Calculated properties

crystal	space group	theory	volume [Å³ per atom]	experiment
Zn₄MnO₅	P3m1	r²SCAN+U	12.1	-
BaUSi₂O₈	Cmcm	r2SCAN meta-GGA	14.9	-
ScCrTeO₆	P3̄1c	r²SCAN+U	11.2	-
rhombohedral NdOF	R-3m	r2SCAN meta-GGA	14.9	volume 14.74 Å³/atom (diffraction)
BaHCl	P4/nmm	r2SCAN meta-GGA	23.4	volume 23.29 Å³/atom (diffraction)
ordered Cd₀.₅Zn₀.₅Se₀.₅S₀.₅	R3m	r2SCAN meta-GGA	24.0	-
AlSiP	R3m	r2SCAN meta-GGA	20.5	-
CeBiOS₂	P4/nmm	r²SCAN+rVV10	21.7	-
Ba2CoO4	P21/c	r²SCAN+U	17.0	volume 16.64 Å³/atom (293 K, diffraction)
Cs5TlCl6	C2/m	r²SCAN+rVV10	39.7	-
CuIrF₆	P1̄	r2SCAN meta-GGA	12.2	-
ordered Rb₁.₅Na₀.₅BeF₄	P3̄m1	r2SCAN meta-GGA	15.1	volume 15.75 Å³/atom (diffraction)
PuSbTe	P4/nmm	r²SCAN+rVV10	28.7	-
K₂LiBO₃	C2	r2SCAN meta-GGA	13.5	volume 13.66 Å³/atom (diffraction)
RbFeS₂	Immm	r²SCAN+rVV10	25.9	-
CdCl2-type CoCl2	R-3m	r²SCAN+U+rVV10	20.9	volume 21.09 Å³/atom (diffraction)
Ti₈Se₃	C2/m	r2SCAN meta-GGA	16.6	volume 16.65 Å³/atom (diffraction)
LaAl₁₂O₁₉	P6₃mc	r2SCAN meta-GGA	9.3	-
michenerite (BiPdTe)	-	r²SCAN+rVV10	24.9	-
CrP2Se6	R3	r²SCAN+rVV10	24.3	-
RbIn₅S₈	C2/m	r2SCAN meta-GGA	24.1	-
MgHg4Te5	P3m1	r²SCAN+rVV10	34.5	-
CuGaI₄	I4̄	r²SCAN+rVV10	35.2	volume 35.91 Å³/atom (diffraction)
Sm₂CoMnO₆	P2₁/c	r²SCAN+U	11.4	-